1. Ag1 Ba1 Ga1 Zn2 in Imm2, No. 44, at a pressure of 2 GPa: PBEsol (remark: without LO-TO splitting) highest zone-center phonon 188 cm-1
2. NbW3 in P4/mmm: PET-OMAD-S (machine-learned potential) shear modulus (Hill average) 97.82 GPa, Young's modulus (Hill average) 260.5 GPa, elastic constant C11 386.5 GPa, elastic constant C12 195.3 GPa, elastic constant C13 190.9 GPa, elastic constant C33 391.9 GPa
3. SrMn2Sn2 in I4/mmm: PBEsol formation energy -0.1 eV/atom
4. N1 Ru2 in P63/mmc, No. 194: HSE06 formation energy 0.5 eV/atom
5. S1 Se1 Zr3 in Cmcm, No. 63: rev-vdW-DF2 (remark: doubtful: it includes the strain energy of another functional's geometry) formation energy -1.2 eV/atom
6. Ba1 Mg1 Te2 in Cmcm, No. 63: HSE06 volume 37 Å³/atom
7. Mg4ZnO5 in I4/mmm: HSE06 calculated band gap 4.6 eV
8. Mo1 V4 W1 in F-43m, No. 216: AM05 density of states within about 0.2 eV of the Fermi level 0.568 states/eV per atom
9. Mg2CdN2 in C2/m: HSE06 volume 15 Å³/atom
10. Al1 Ga1 In2 Sb4 in P-4m2, No. 115: r2SCAN volume 32 Å³/atom
11. rutile GeO2, under uniaxial strain of -2% in the [110] direction: r2SCAN mean transverse strain 0.242 %
12. Nb3CrC4 in Pm-3m, +1% biaxial strain in the (001) plane: r2SCAN calculated band gap 0.0 eV
13. Ba1 Hf1 P2 in R-3m, No. 166: LDA calculated band gap 0.0 eV
14. Ga1 Pt5 in Cmmm, No. 65: r²SCAN+rVV10 calculated band gap 0.0 eV
15. Al9 Pt2 Sr1 in P6/mmm, No. 191, with the lattice vectors of SrCo2Al9: r2SCAN density of states within about 0.4 eV of the Fermi level 0.328 states/eV per atom
16. zinc-blende GaSb: r2SCAN calculated band gap 0.4 eV [measured: band gap = 0.7 eV (cubic, 300 K)]
17. Ti2TaCu3 in Pmmm: PBEsol volume 14 Å³/atom
18. Ag2 Al3 Ga3 in R32, No. 155: PET-OMAD-S (machine-learned potential) shear modulus (Hill average) 13.68 GPa, Young's modulus (Hill average) 38.59 GPa, elastic constant C11 90.93 GPa, elastic constant C12 60.53 GPa, elastic constant C13 64.96 GPa, elastic constant C33 84.85 GPa
19. hexagonal close-packed Ti, (10-10)-plane biaxial strain: +2.4%: r2SCAN (remark: without LO-TO splitting) highest zone-center phonon 148 cm-1
20. Al1 Nb2 Sc1 in P4/mmm, No. 123: HISS calculated band gap 0.0 eV
21. Au1 Pt1 Ti1 Zn1 in I-4m2, No. 119: PBEsol Poisson's ratio (Hill average) 0.437
22. In1 Sb2 Sc1 Te6 in R3m, No. 160: r²SCAN+rVV10 volume 32 Å³/atom
23. Cu2CdSiSe4 in Pmn21, +1% uniaxial strain along [010]: SevenNet-l3i5 (machine-learned potential) lowest optical phonon at the zone centre (negative if imaginary) 40.02 cm⁻¹
24. BaCaBiF in P4/nmm: HSEsol calculated band gap 1.5 eV
25. O5 Sb1 Ta1 in P4/n, No. 85: HSE06+BSE refractive index at 589 nm with excitons 2.166
26. Cd2 Hg1 Mn1 S4 in R3m, No. 160: PET-OMat-S (machine-learned potential) (remark: not the ground state) shear modulus (Hill average) 17.20 GPa, Young's modulus (Hill average) 46.61 GPa, elastic constant C11 81.41 GPa, elastic constant C12 41.74 GPa, elastic constant C13 36.55 GPa, elastic constant C33 89.31 GPa
27. Bi1 O1 Sb1 Sr4 in I4mm, No. 107: LDA formation energy -1.8 eV/atom
28. alpha-Sn in Fd-3m, No. 227, under uniaxial strain of -1% in the [110] direction: r2SCAN volume 35 Å³/atom [measured: unstrained Sn (Fd-3m): volume = 34.19 Å³/atom (diffraction)]
29. Ag1 K1 O2 in C2/c, No. 15, +1.5% biaxial strain parallel to (001), zero out-of-plane strain: r²SCAN+D4 (remark: without LO-TO splitting) highest zone-center phonon 594 cm-1
30. Cu1 O3 Ta1 in R-3, No. 148: r2SCAN electron effective mass 2.04 m_e
31. Cl1 Fe1 Na1 O6 in P312, No. 149: PBEsol largest spin moment on one atom 1.567 μB
32. LaAuAl in Imm2, on the lattice of LaZnAl: PBEsol density of states within about 0.4 eV of the Fermi level 0.641 states/eV per atom, Drude plasma energy (mean over directions) 3.155 eV, resistivity times mean free path, ρλ (mean over directions) 20.68 10⁻¹⁶ Ω m²